{"compound": "rock salt tantalum carbide", "method": "r2SCAN+SOC", "atomic volume [Å³ per atom]": 11, "expt.": "volume 11.04 Å³/atom (diffraction)"}
{"compound": "platinum disulfide", "space_group": "#164", "method": "MACE-MPA-0+D3(BJ) (machine-learned potential)", "remark": "doubtful: it relaxed to a cell whose proportions differ from the given one's by over 8%", "atomic volume [Å³ per atom]": 18, "expt.": "volume 18.26 Å³/atom (diffraction)"}
{"compound": "ordered Ge₀.₅Si₂.₅N₄", "space_group": "#82", "system": "C dopant on a N site (C_N) (next to 1 Ge and 2 Si), 1 in every 16 substituted", "method": "DFT-PBE", "substitution energy E_sub [eV]": 2.8}
{"compound": "NiZnInSb", "space_group": "#156", "method": "SevenNet-0 (machine-learned potential)", "atomic volume [Å³ per atom]": 20}
{"compound": "ordered W₀.₅Mo₀.₅N(11-20) surface", "space_group": "#156", "system": "film thickness 7.4 Å", "method": "DFT-PBE", "average distance from each atom to its closest neighbor [Å]": 1.993, "separation of the film's two opposite outermost atomic planes [Å]": 6.254, "separation of the closest pair of atoms [Å]": 1.939}
{"compound": "HgGeSb2", "space_group": "R3m", "system": "(11-20) surface, 9.0 Å film", "method": "DFT-PBEsol", "surface energy σ [J/m²]": 0.3}
{"compound": "ordered ZnS₀.₅Se₀.₅", "space_group": "#156", "system": "neutral O at an interstitial site (Oᵢ), 36-atom host supercell, chemical potentials taken from the elemental phases", "method": "PW91", "remark": "doubtful: it includes the strain energy of another functional's geometry", "formation energy E_f [eV]": 0.3}
{"compound": "InS", "space_group": "P63/mmc", "system": "sheet, 2 layers", "method": "PBE+D3(BJ)", "electron affinity (EA) [eV]": 4.7}
{"compound": "LiH₂N", "space_group": "#5", "system": "neutral vacancy on the H sublattice (V_H) (site 2 of 2), 32-atom host supercell, chemical potentials taken from the elemental phases", "method": "DFT (r2SCAN)", "formation energy E_f [eV]": 2.3}
{"compound": "Fe3Ni4", "space_group": "R3m", "method": "EAM (force field)", "bulk elastic modulus [GPa]": 148}
{"compound": "LaCuNCl", "space_group": "R3m", "method": "PET-OMat-S (machine-learned potential)", "atomic volume [Å³ per atom]": 23}
{"compound": "ordered MoSSe₀.₅Te₀.₅", "space_group": "#156", "system": "neutral vacancy on the Mo sublattice (V_Mo) (next to 3 S and 3 Se), 24-atom supercell", "method": "B3LYP", "remark": "doubtful: the moment doesn't fit the electron count, so bands are partly filled on this k-mesh", "net spin magnetization integrated over the cell [μ_B]": 1.5, "maximum spin magnetic moment on a single atom [μ_B]": 0.276}
{"compound": "SnSi5Ge6", "space_group": "P3m1", "system": "neutral Ge vacancy (site 2 of 6), 48-atom cell", "method": "GFN1-xTB (tight binding)", "remark": "doubtful: a label or description may not fit the structure that was computed", "computed E_LUMO − E_HOMO [eV]": 0.000}
{"compound": "titanium disulfide", "space_group": "#141", "system": "Nb dopant on a Ti site (Nb_Ti), 1 in every 8 substituted", "method": "DFT-PBE", "remark": "doubtful: it includes the strain energy of another functional's geometry", "substitution energy E_sub [eV]": 0.9}
{"compound": "SrCu₂S₂", "space_group": "#139", "method": "hybrid DFT (HSE06)", "computed widest DOS gap near the Fermi level E_F [eV]": 2.011, "computed E_LUMO − E_HOMO [eV]": 2.011}
{"compound": "FePI", "space_group": "#31", "system": "neutral vacancy on the P sublattice (V_P), 24-atom supercell", "method": "DFT-PBEsol", "remark": "doubtful: the moment doesn't fit the electron count, so bands are partly filled on this k-mesh", "net spin magnetization integrated over the cell [μ_B]": 4.83, "maximum spin magnetic moment on a single atom [μ_B]": 1.623}
{"compound": "ordered Hf₀.₅Ti₀.₅GeSi(110) surface", "space_group": "#22", "system": "film thickness 10.7 Å", "method": "DFT (r2SCAN)", "surface energy σ [J/m²]": 1.9}
{"compound": "Sn₂Ge₇Si₃", "space_group": "#156", "system": "neutral vacancy on the Ge sublattice (V_Ge) (site 3 of 7), 36-atom supercell", "method": "DFT-PBE", "remark": "doubtful: the moment doesn't fit the electron count, so bands are partly filled on this k-mesh", "net spin magnetization integrated over the cell [μ_B]": 0.625, "maximum spin magnetic moment on a single atom [μ_B]": 0.036}
{"compound": "gallium phosphide", "system": "neutral H at an interstitial site (Hᵢ), 32-atom supercell", "method": "DFT-PBE", "net spin magnetization integrated over the cell [μ_B]": 0.925, "maximum spin magnetic moment on a single atom [μ_B]": 0.140}
{"compound": "TiMoSe₄", "space_group": "#187", "method": "r2SCAN+rVV10", "electronic density of states near the Fermi level (within about 0.4 eV) [states/eV per atom]": 0.266}
{"compound": "epsilon-Cu₃Sn(100) surface", "space_group": "#59", "system": "film thickness 8.5 Å", "method": "DFT-PBE", "remark": "doubtful: it includes the strain energy of another functional's geometry", "surface energy σ [J/m²]": 0.8}
{"compound": "cubic perovskite potassium zinc fluoride", "method": "DFT-PBEsol", "lattice parameter a [Å]": 4.052, "mass density [g/cm³]": 4.029, "average distance from each atom to its closest neighbor [Å]": 2.194, "mean bond length at the Zn site for 6-fold coordination [Å]": 2.026, "expt.": "a = 4.054 Å, density 4.02 g/cm³ (perovskite)"}
{"compound": "indium(001) surface", "space_group": "#229", "system": "film thickness 7.6 Å", "method": "DFT-PBE", "average distance from each atom to its closest neighbor [Å]": 3.263, "separation of the film's two opposite outermost atomic planes [Å]": 5.582, "separation of the closest pair of atoms [Å]": 3.231}
{"compound": "FeB-type TiSi", "space_group": "Pnma", "system": "(010) surface, 7.3 Å film", "method": "DFT-PBEsol", "electronic density of states near the Fermi level (within about 0.2 eV) [states/eV per atom]": 0.697}
{"compound": "ZrBr3", "space_group": "P63/mcm", "system": "neutral Zr vacancy, 24-atom cell, Zr-rich", "method": "MACE-MPA-0 (machine-learned potential)", "remark": "doubtful: it includes the strain energy of another functional's geometry", "formation energy E_f [eV]": 1.2}
{"compound": "ZrNi", "system": "(001) film, roughly 8 Å in thickness, outermost Ni sites occupied by Pt", "method": "revPBE", "electronic density of states near the Fermi level (within about 0.2 eV) [states/eV per atom]": 0.906}
{"compound": "W4Ni3", "space_group": "Fmm2", "system": "Mn substituting for W (site 4 of 4), 12.5% Mn", "method": "DFT (r2SCAN)", "electronic density of states near the Fermi level (within about 0.4 eV) [states/eV per atom]": 0.783, "electron spin polarization in an energy window around E_F [%]": 1.96, "net spin magnetization integrated over the cell [μ_B]": 2.87, "maximum spin magnetic moment on a single atom [μ_B]": 2.974}
{"compound": "yttrium phosphate", "system": "(100) film, thickness ≈ 10 Å", "method": "PBE0@PBE", "ionisation energy [eV]": 9.0}
{"compound": "Sc₂InN₃(110) surface", "space_group": "#139", "system": "film thickness 4.5 Å", "method": "DFT-PBEsol", "electron affinity (EA) [eV]": 3.0}
{"compound": "MgNi₂O₄", "space_group": "#88", "method": "DFT (r2SCAN)", "formation enthalpy [eV atom⁻¹]": -1.7}
{"compound": "CdZnW2O8", "space_group": "P2", "method": "mBJ", "computed widest DOS gap near the Fermi level E_F [eV]": 3.921, "computed E_LUMO − E_HOMO [eV]": 3.921}
{"compound": "LuAuGe", "space_group": "P63mc", "method": "DFT (LDA)", "lattice parameter a [Å]": 4.347, "lattice parameter c [Å]": 6.952, "mass density [g/cm³]": 12.98, "average distance from each atom to its closest neighbor [Å]": 2.686, "separation of the closest pair of atoms [Å]": 2.593, "expt.": "a = 4.377, c = 7.117 Å (single crystal, 295 K, single-crystal X-ray diffraction)"}